Calculated properties

DFT (r2SCAN) predicts that tantalum metal [Pm-3m] (without spin polarization) has a formation enthalpy of 0.06 eV/atom.
r2SCAN+rVV10 predicts that ZrSn2F8 [P-1] has a formation enthalpy of -3.15 eV/atom.
r2SCAN+rVV10 gives Cu2YLiSb2 [P-3m1] a formation enthalpy of -0.62 eV/atom.
vdW-DF-cx predicts that GeSb2Se4 [R3m] has a formation enthalpy of -0.24 eV/atom.
DFT (r2SCAN) gives B2 TiCo [Pm-3m] (no spin) a formation enthalpy of -0.25 eV/atom. Measurements on TiCo (Pm-3m) find a formation enthalpy of -82.6 kJ/mol, or -0.428 eV/atom (298 K, direct synthesis calorimetry).
r2SCAN+rVV10 predicts that AgLaOSe [P4/nmm] has a formation enthalpy of -2.25 eV/atom.
rev-vdW-DF2 predicts that Ga8BiGe3Br32 [C2/m] has a formation enthalpy of -0.71 eV/atom.
DFT (r2SCAN) gives Ir3Ho5 [P6_3/mcm] a formation enthalpy of -0.89 eV/atom.